First-principles data

MACE-MPA-0 (machine-learned potential) gives YRh2GaGe (space group P4/nmm) an elastic constant C44 of 29.76 GPa, a Poisson's ratio (Hill average) of 0.386, a longitudinal speed of sound in a polycrystal of 4.408 km/s, a transverse speed of sound in a polycrystal of 1.901 km/s and an elastic Debye temperature of 244.3 K. DFT (r2SCAN) predicts that PtCo3Al4 (space group Im-3m) has an elastic constant C44 of 139.0 GPa, a largest spin moment on one atom of 0.813 μB, a Poisson's ratio (Hill average) of 0.264, a longitudinal speed of sound in a polycrystal of 6.215 km/s, a transverse speed of sound in a polycrystal of 3.518 km/s and an elastic Debye temperature of 504.6 K. SevenNet-l3i5 (machine-learned potential) predicts that Mg3Al2S5Se (space group R3) has an elastic constant C44 of 16.42 GPa, a Poisson's ratio (Hill average) of 0.305, a longitudinal speed of sound in a polycrystal of 5.274 km/s, a transverse speed of sound in a polycrystal of 2.792 km/s and an elastic Debye temperature of 321.8 K. PET-OMat-S (machine-learned potential) predicts that AgIn4 (space group I4_1/a) has an elastic constant C44 of 3.83 GPa, a Poisson's ratio (Hill average) of 0.439, a longitudinal speed of sound in a polycrystal of 2.441 km/s, a transverse speed of sound in a polycrystal of 0.807 km/s and an elastic Debye temperature of 92.67 K. PET-OMAD-S (machine-learned potential) predicts that PtAg15 (space group P-6m2) has an elastic constant C44 of 36.18 GPa, a Poisson's ratio (Hill average) of 0.345, a longitudinal speed of sound in a polycrystal of 3.945 km/s, a transverse speed of sound in a polycrystal of 1.919 km/s and an elastic Debye temperature of 252.1 K. PET-OMAD-S (machine-learned potential) gives tetragonal barium tungsten oxide (started as C2/c) (remark: doubtful: a label or description may not fit the structure that was computed) an elastic constant C44 of 26.19 GPa and an energy relative to the I41/a structure of 0.000 meV/atom. DFT (r2SCAN) predicts that silver gallium ditelluride (space group P-4m2) has an elastic constant C44 of 22.78 GPa, a Poisson's ratio (Hill average) of 0.337, a longitudinal speed of sound in a polycrystal of 3.436 km/s, a transverse speed of sound in a polycrystal of 1.702 km/s and an elastic Debye temperature of 181.8 K. When AgGaTe2 (I-42d) is measured, the longitudinal speed of sound is 2.99 km/s. When AgGaTe2 (chalcopyrite, I-42d) is measured, the Debye temperature is 212 K. PET-OMat-S (machine-learned potential) predicts that HgAlSbSe (space group R3m) has an elastic constant C44 of 19.49 GPa, a Poisson's ratio (Hill average) of 0.291, a longitudinal speed of sound in a polycrystal of 3.436 km/s, a transverse speed of sound in a polycrystal of 1.867 km/s and an elastic Debye temperature of 198.7 K. PET-OMat-S (machine-learned potential) predicts that KCaSbCl6 (space group P312) has an elastic constant C44 of 4.86 GPa, a Poisson's ratio (Hill average) of 0.321, a longitudinal speed of sound in a polycrystal of 2.928 km/s, a transverse speed of sound in a polycrystal of 1.503 km/s and an elastic Debye temperature of 155.6 K. SevenNet-0 (machine-learned potential) gives RbCaCO3F (space group P-6m2) an elastic constant C44 of 19.63 GPa, a Poisson's ratio (Hill average) of 0.295, a longitudinal speed of sound in a polycrystal of 5.056 km/s, a transverse speed of sound in a polycrystal of 2.726 km/s and an elastic Debye temperature of 362.2 K. MACE-MPA-0 (machine-learned potential) gives Au2AsPS8 (space group P-4) an elastic constant C44 of 4.67 GPa, a Poisson's ratio (Hill average) of 0.282, a longitudinal speed of sound in a polycrystal of 2.553 km/s, a transverse speed of sound in a polycrystal of 1.406 km/s and an elastic Debye temperature of 163.6 K. PET-OMAD-S (machine-learned potential) gives W2GaC (space group R3m) an elastic constant C44 of 131.8 GPa, a Poisson's ratio (Hill average) of 0.398, a longitudinal speed of sound in a polycrystal of 4.189 km/s, a transverse speed of sound in a polycrystal of 1.725 km/s and an elastic Debye temperature of 247.8 K.